crystal & space group & system & measured & method & remark & resistivity at 300 K [μΩ cm] \\
\hline
Pd2AgSn2 & P-3m1 & - & - & r2SCAN & - & 10.5 \\
tetragonal Pt2Si & - & -1% uniaxial strain along [001] & Pt2Si (I4/mmm): resistivity = 35.2 μΩ cm (film, 295 K, four-point probe) & r2SCAN & - & 4.3 \\
Nb2Ga & I4/mmm & - & - & r2SCAN & - & 54.2 \\
BaHf2As2 & I4/mmm & - & - & r2SCAN & - & 41.1 \\
Ti-Al compound TiAl2 & P6_3/mmc & - & - & PBEsol & doubtful & 34.9 \\
W-Ta-Al compound W5TaAl2 & P-4m2 & - & - & r2SCAN & - & 28.2 \\
Mg-Ag-In-Al compound MgAgInAl & Cm & on the lattice of MgAgInGa & - & PBEsol & - & 8.5 \\
barium silicide BaSi2 & I4_1/amd & - & - & r2SCAN & - & 66.2 \\
Hf-Zn-In compound HfZnIn & P6_3/mmc & - & - & r2SCAN & - & 26.9 \\
CaLaRu2Sn2 & P4mm & - & - & PBEsol & - & 69.9 \\
Y3PtAl3Sn2 & P-62m & on the lattice of Y3CoAl3Sn2 & - & PBEsol & - & 54.5 \\
vanadium tungsten germanide V6WGe & Pm-3 & - & - & r2SCAN & - & 94.3 \\